HSE06@PBE run on Sn3SiO8 (C2/m) finished: computed band gap = 3.14 eV
HSE03 run on monoclinic CrPS4 (C2/m, #12), isolated sheet, 1 layer thick (remark: doubtful: the run may have ended in a false, metastable or unconverged electronic or spin state) finished: computed band gap = 1.94 eV [experiment: bulk CrPS4 (C2/m): optical gap 1.4 eV (optical absorption edge)]
HSE06@PBE run on trigonal Cd2SSe (11-20) (P3m1, #156), 8.4-Å-thick slab finished: computed band gap = 2.57 eV
DFT-PBEsol run on M'-type YTaO4 (010), 5.4-Å-thick slab finished: computed band gap = 4.64 eV [experiment: YTaO4 (P2/c): optical gap 5.1 eV (at an unstated temperature, from absorption and luminescence, on a powder)]
DFT (LDA) run on rhombohedral GeSe (R3m, #160) finished: computed band gap = 0.43 eV [experiment: GeSe (orthorhombic, Pnma): band gap 1.16 eV]
DFT-PBEsol run on PdTa2S3Te3, sheet finished: computed band gap = 0.00 eV
HSE06@PBE run on monoclinic In2Al5AsSb3P3 (Cm, #8) finished: computed band gap = 1.26 eV
optB86b-vdW run on orthorhombic SnO (Pmn2_1, #31), isolated sheet, 2 monolayers finished: computed band gap = 2.03 eV [experiment: SnO (P4/nmm): optical gap 4.2 eV (nanostructure, 1 layer, electron energy-loss onset)]
LAK run on SnSiO4 (P-421m), (100) surface, 4.5 Å film finished: computed band gap = 3.60 eV
DFT-HSE06 run on rhombohedral B2NP (11-20) (R3m, #160), 8.7-Å-thick slab finished: computed band gap = 1.21 eV
DFT-HSE06 run on rhombohedral MgAl2N2 (11-20) (R-3m, #166), 7.6-Å-thick slab finished: computed band gap = 1.16 eV
DFT-PBE run on VC, (001) film, about 8 Å thick, with Zr for the outermost V finished: computed band gap = 0.00 eV
rev-vdW-DF2 run on ε-GaTe (P-6m2), sheet, 3 layers finished: computed band gap = 0.61 eV [experiment: GaTe (C2/m): band gap 1.67 eV (nanostructure, 4 layers, room-temperature photoluminescence peak)]
MS2 run on rhombohedral graphite (C) (R-3m, #166), isolated sheet, 2 monolayers finished: computed band gap = 0.00 eV [experiment: C (graphene, P6/mmm): band gap 0.26 eV (film, epitaxial monolayer on SiC, substrate-induced gap)]
DFT-PBE run on corundum-type Ga2O3 (0001), 9.1-Å-thick slab finished: computed band gap = 2.60 eV [experiment: bulk Ga2O3 (α, corundum, R-3c): band gap 5.1 eV]
PBE0@PBE run on orthorhombic In2GaN3 (Cmc2_1, #36) finished: computed band gap = 1.71 eV
DFT (LDA) run on ScGaN2 (P3m1), (11-20) surface, 8.4 Å film finished: computed band gap = 1.85 eV
vdW-DF-cx run on trigonal MoSSe (P-3m1, #164), isolated sheet, 3 monolayers finished: computed band gap = 0.34 eV [experiment: MoSSe (P3m1): band gap 1.96 eV (film, 1 layer, 13 K, scanning tunnelling spectroscopy)]
BLYP run on monoclinic GeSiP2 (010) (Cm, #8), 5.2-Å-thick slab finished: computed band gap = 0.00 eV
DFT-PBE run on tetragonal NaGdO2 (001) (I4_1/amd, #141), 10.6-Å-thick slab finished: computed band gap = 2.44 eV
optB88-vdW run on monoclinic Bi2ScSbS3Te3 (Cm, #8) finished: computed band gap = 0.70 eV
LAK run on tetragonal LaCuOSe (P4/nmm, #129) finished: computed band gap = 1.99 eV [experiment: band gap 2.8 eV (direct)]
DFT-PBE run on monoclinic Ge2STe (Cm, #8) finished: computed band gap = 0.68 eV
DFT-PBE run on monoclinic Cd3HgTe2S2 (Cm, #8) (remark: doubtful: so small a gap may close between the k-points) finished: computed band gap = 0.07 eV
DFT (LDA) run on rhombohedral LuAlO3 (R32, #155) finished: computed band gap = 4.15 eV
HSE06@PBE run on rhombohedral WSSe (R3m, #160), isolated sheet, 2 monolayers finished: computed band gap = 1.56 eV [experiment: WSSe (R3m): optical gap 1.77 eV (film, 1 layer, 295 K, micro-photoluminescence peak)]
DFT-PBE run on diamond cubic Si (111), 15.7 Å slab, dangling bonds saturated with H finished: computed band gap = 0.91 eV [experiment: bulk Si (diamond, Fd-3m): band gap 1.11 eV (298 K)]
PW91 run on orthorhombic CaGa (100) (Cmcm, #63), 7.9-Å-thick slab finished: computed band gap = 0.00 eV
PW91 run on dhcp Al (0001), 11.7-Å-thick slab finished: computed band gap = 0.00 eV [experiment: bulk Al (phase not stated): band gap 0 eV (a metal, no gap)]
DFT-r2SCAN run on Mg3Au, (0001) slab, approximately 8 Å thick, with Mn on the outermost Mg sites finished: computed band gap = 0.00 eV
DFT-HSE06 run on olivine LiMnAsO4 (remark: not the ground state) finished: computed band gap = 2.96 eV
DFT-PBE run on PtNiZn2, (110) film, about 9 Å thick ({101} on the underlying tetragonal axes) finished: computed band gap = 0.00 eV